Computed values

Formula; Space group; expt.; Functional; Remark; Result
In3GaAlSb5; R3m; -; PET-OMat-S (machine-learned potential); -; "G_VRH 19.40 GPa; polycrystalline Young's modulus (Hill) 49.91 GPa; C11 68.03 GPa; C12 26.96 GPa; C13 20.57 GPa; C33 78.40 GPa"
SnGeSi4O12; C2; -; MACE-MPA-0 (machine-learned potential); -; "G_VRH 31.26 GPa; polycrystalline Young's modulus (Hill) 72.00 GPa; Γ-point frequency of the computational cell's topmost phonon branch 1126 cm^-1; Poisson's ratio (Voigt–Reuss–Hill average) 0.151; polycrystalline longitudinal sound velocity 4.872 km s⁻¹; vt (polycrystal) 3.123 km s⁻¹"
Zr2As3P; Pm; -; PET-OMAD-S (machine-learned potential); -; "G_VRH 73.93 GPa; polycrystalline Young's modulus (Hill) 183.2 GPa"
Ga4SbAs3; P-43m; -; PET-OMat-S (machine-learned potential); -; "G_VRH 35.21 GPa; polycrystalline Young's modulus (Hill) 86.77 GPa; excess enthalpy over a mechanical mixture of F-43m GaAs and F-43m GaSb 22.62 meV per atom; Poisson's ratio (Voigt–Reuss–Hill average) 0.232; Vickers hardness (empirical model) 5.317 GPa; polycrystalline longitudinal sound velocity 4.439 km s⁻¹"
LaScH4; R-3m; -; PET-OMat-S (machine-learned potential); -; "G_VRH 37.30 GPa; polycrystalline Young's modulus (Hill) 94.78 GPa; C11 117.1 GPa; C12 38.00 GPa; C13 40.47 GPa; C33 152.4 GPa"
Y4HfTi2SnO14; C2/m; -; MACE-MPA-0 (machine-learned potential); -; "G_VRH 98.60 GPa; polycrystalline Young's modulus (Hill) 252.2 GPa; Γ-point frequency of the computational cell's topmost phonon branch 755.0 cm^-1; excess enthalpy over a mechanical mixture of R-3m Y4Ti3SnO14 and R-3m Y4Hf3SnO14 -0.077 meV per atom; Poisson's ratio (Voigt–Reuss–Hill average) 0.279; polycrystalline longitudinal sound velocity 7.433 km s⁻¹"
In2AlGaZn2O8; R3m; -; MACE-MPA-0+D3(BJ) (machine-learned potential); -; "G_VRH 56.52 GPa; polycrystalline Young's modulus (Hill) 151.9 GPa; C11 234.6 GPa; C12 129.0 GPa; C13 118.1 GPa; C33 263.3 GPa"
Sr3CaPb12; Im-3m; -; PET-OMAD-S (machine-learned potential); -; "G_VRH 15.66 GPa; polycrystalline Young's modulus (Hill) 41.29 GPa; Γ-point frequency of the computational cell's topmost phonon branch 135.4 cm^-1; Poisson's ratio (Voigt–Reuss–Hill average) 0.319; polycrystalline longitudinal sound velocity 2.463 km s⁻¹; vt (polycrystal) 1.271 km s⁻¹"
AgW3; Fm-3m; -; SevenNet-0 (machine-learned potential); doubtful: the cell is unstable against strain in DFT; "G_VRH 24.24 GPa; polycrystalline Young's modulus (Hill) 70.60 GPa; Poisson's ratio (Voigt–Reuss–Hill average) 0.456; polycrystalline longitudinal sound velocity 4.261 km s⁻¹; vt (polycrystal) 1.208 km s⁻¹; θD from the mean sound velocity 161.2 K"
CoNiGeSi; P2_1; -; PET-OMat-S (machine-learned potential); -; "G_VRH 67.26 GPa; polycrystalline Young's modulus (Hill) 178.6 GPa"
AlIn3O6; R3; -; SevenNet-l3i5 (machine-learned potential); -; "G_VRH 71.55 GPa; polycrystalline Young's modulus (Hill) 187.4 GPa; Γ-point frequency of the computational cell's topmost phonon branch 613.7 cm^-1; excess enthalpy over a mechanical mixture of R-3c In2O3 and R-3c Al2O3 43.27 meV per atom; Poisson's ratio (Voigt–Reuss–Hill average) 0.310; polycrystalline longitudinal sound velocity 6.323 km s⁻¹"
HfTiGe2; Amm2; -; PET-MAD-S 1.6 (machine-learned potential); -; "G_VRH 38.45 GPa; polycrystalline Young's modulus (Hill) 104.1 GPa; Poisson's ratio (Voigt–Reuss–Hill average) 0.354; polycrystalline longitudinal sound velocity 4.346 km s⁻¹; vt (polycrystal) 2.066 km s⁻¹; θD from the mean sound velocity 268.4 K"
Nb2AsPO10; P-4m2; -; DFT (PBE); -; "G_VRH 46.20 GPa; polycrystalline Young's modulus (Hill) 116.1 GPa; Γ-point frequency of the computational cell's topmost phonon branch 1040 cm^-1"
Mg4Sn3SiN8; P3m1; -; DFT (PBE); doubtful; "G_VRH 60.18 GPa; polycrystalline Young's modulus (Hill) 154.9 GPa; C11 215.7 GPa; C12 95.93 GPa; C13 66.08 GPa; C33 205.4 GPa"
MoWMn2Co4P4; Pm; -; SevenNet-l3i5 (machine-learned potential); -; "G_VRH 62.48 GPa; polycrystalline Young's modulus (Hill) 170.4 GPa; Γ-point frequency of the computational cell's topmost phonon branch 410.7 cm^-1; excess enthalpy over a mechanical mixture of Pmn21 WMnCo2P2 and Pmn21 MoMnCo2P2 -0.750 meV per atom"
CuPdSn8; C222; -; PET-OMat-S (machine-learned potential); -; "G_VRH 15.54 GPa; polycrystalline Young's modulus (Hill) 41.93 GPa; Γ-point frequency of the computational cell's topmost phonon branch 153.9 cm^-1; excess enthalpy over a mechanical mixture of Ccce CuSn4 and Ccce PdSn4 -3.239 meV per atom; Poisson's ratio (Voigt–Reuss–Hill average) 0.349; polycrystalline longitudinal sound velocity 3.000 km s⁻¹"
germanium; -; shear modulus = 54.8 GPa, Young's modulus = 131.9 GPa (298 K), C11 = 128.53 GPa (single crystal, 293 K, high purity), C12 = 47.9 GPa (diamond, single crystal), C44 = 67 GPa (single crystal, 293 K, ultrasonic), Poisson's ratio = 0.28; MACE-MPA-0 (machine-learned potential); -; "G_VRH 42.88 GPa; polycrystalline Young's modulus (Hill) 107.8 GPa; C11 113.8 GPa; C12 53.97 GPa; C44 54.61 GPa; Poisson's ratio (Voigt–Reuss–Hill average) 0.257"
Pb4SnTe2S3; C2/m; -; MACE-MPA-0 (machine-learned potential); -; "G_VRH 20.49 GPa; polycrystalline Young's modulus (Hill) 52.67 GPa; Γ-point frequency of the computational cell's topmost phonon branch 199.1 cm^-1; excess enthalpy over a mechanical mixture of C2/m Pb4SnTe5 and C2/m Pb4SnS5 27.39 meV per atom"
Al3Ga2P4Sb; Cm; -; PET-MAD-S 1.6 (machine-learned potential); -; "G_VRH 42.40 GPa; polycrystalline Young's modulus (Hill) 106.2 GPa; Γ-point frequency of the computational cell's topmost phonon branch 436.2 cm^-1; excess enthalpy over a mechanical mixture of Imm2 Ga5P4Sb and Imm2 Al5P4Sb 7.753 meV per atom"
HfTiSiGeO8; I-4m2; -; SevenNet-l3i5 (machine-learned potential); -; "G_VRH 88.15 GPa; polycrystalline Young's modulus (Hill) 233.3 GPa; C11 363.9 GPa; C12 117.5 GPa; C13 153.3 GPa; C33 417.2 GPa"
FeCoNi; P2/m; FeCoNi (alloy, Fm-3m): shear modulus = 65 GPa (isotropic average from single-crystal sound velocities), Young's modulus = 174 GPa (isotropic average from single-crystal sound velocities); SevenNet-l3i5 (machine-learned potential); -; "G_VRH 67.49 GPa; polycrystalline Young's modulus (Hill) 177.3 GPa"
Ca4BiSbO; Cmcm; -; SevenNet-0 (machine-learned potential); -; "G_VRH 20.14 GPa; polycrystalline Young's modulus (Hill) 52.14 GPa; Γ-point frequency of the computational cell's topmost phonon branch 324.8 cm^-1; excess enthalpy over a mechanical mixture of I4/mmm Ca4Sb2O and I4/mmm Ca4Bi2O 2.465 meV per atom; Poisson's ratio (Voigt–Reuss–Hill average) 0.295; polycrystalline longitudinal sound velocity 3.910 km s⁻¹"
HfTaNbC3; Imm2; -; PET-MAD-S 1.6 (machine-learned potential); -; "G_VRH 168.0 GPa; polycrystalline Young's modulus (Hill) 413.9 GPa; Poisson's ratio (Voigt–Reuss–Hill average) 0.232; polycrystalline longitudinal sound velocity 6.399 km s⁻¹; vt (polycrystal) 3.781 km s⁻¹; θD from the mean sound velocity 552.5 K"
AgAl5; C2/m; -; MACE-MPA-0 (machine-learned potential); -; "G_VRH 21.79 GPa; polycrystalline Young's modulus (Hill) 60.08 GPa; Poisson's ratio (Voigt–Reuss–Hill average) 0.379; polycrystalline longitudinal sound velocity 5.248 km s⁻¹; vt (polycrystal) 2.320 km s⁻¹; θD from the mean sound velocity 305.6 K"
Al4SbAs2P; P-42m; -; PET-OMat-S (machine-learned potential); -; "G_VRH 36.45 GPa; polycrystalline Young's modulus (Hill) 91.91 GPa; Γ-point frequency of the computational cell's topmost phonon branch 379.1 cm^-1; excess enthalpy over a mechanical mixture of P-43m Al4Sb3P and P-43m Al4As3P 20.91 meV per atom"
In5GaAs2P4; P1; -; PET-OMat-S (machine-learned potential); -; "G_VRH 31.20 GPa; polycrystalline Young's modulus (Hill) 79.04 GPa; Γ-point frequency of the computational cell's topmost phonon branch 321.0 cm^-1; excess enthalpy over a mechanical mixture of Cc Ga3AsP2 and Cc In3AsP2 7.633 meV per atom; Poisson's ratio (Voigt–Reuss–Hill average) 0.267; Vickers hardness (empirical model) 4.711 GPa"
Al2B2As3Sb; Cm; -; DFT (PBEsol); doubtful; "G_VRH 28.95 GPa; polycrystalline Young's modulus (Hill) 75.39 GPa; Poisson's ratio (Voigt–Reuss–Hill average) 0.302; Vickers hardness (empirical model) 4.371 GPa; polycrystalline longitudinal sound velocity 4.712 km s⁻¹; vt (polycrystal) 2.509 km s⁻¹"
SrTiO3; P4/mbm; SrTiO3 (Pm-3m): shear modulus = 116.8 GPa, Young's modulus = 285 GPa, Poisson's ratio = 0.23; rigid-ion Morse (force field); -; "G_VRH 96.32 GPa; polycrystalline Young's modulus (Hill) 242.8 GPa; C11 255.1 GPa; C12 125.9 GPa; C44 125.9 GPa; Poisson's ratio (Voigt–Reuss–Hill average) 0.261"
HgZnSeTe; P3m1; -; PBE+D3(BJ); -; "G_VRH 13.58 GPa; polycrystalline Young's modulus (Hill) 37.51 GPa; C11 69.54 GPa; C12 44.85 GPa; C13 38.59 GPa; C33 91.72 GPa"
SnSi; F-43m; -; GFN1-xTB (tight binding); -; "G_VRH 23.98 GPa; polycrystalline Young's modulus (Hill) 63.93 GPa; enthalpy of mixing ΔH_mix with respect to pure Fd-3m silicon and Fd-3m tin 230.1 meV per atom; Poisson's ratio (Voigt–Reuss–Hill average) 0.333; polycrystalline longitudinal sound velocity 4.644 km s⁻¹; vt (polycrystal) 2.323 km s⁻¹"
Mg2Zn2SnSiO8; Imm2; -; MACE-MPA-0 (machine-learned potential); -; "G_VRH 57.58 GPa; polycrystalline Young's modulus (Hill) 153.7 GPa; Γ-point frequency of the computational cell's topmost phonon branch 727.8 cm^-1; excess enthalpy over a mechanical mixture of Imma MgZnSnO4 and Imma MgZnSiO4 19.78 meV per atom"
In2Ga3As5; Cm; -; MACE-MPA-0+D3(BJ) (machine-learned potential); -; "G_VRH 25.76 GPa; polycrystalline Young's modulus (Hill) 67.90 GPa; Poisson's ratio (Voigt–Reuss–Hill average) 0.318; Vickers hardness (empirical model) 3.889 GPa; polycrystalline longitudinal sound velocity 4.241 km s⁻¹; vt (polycrystal) 2.190 km s⁻¹"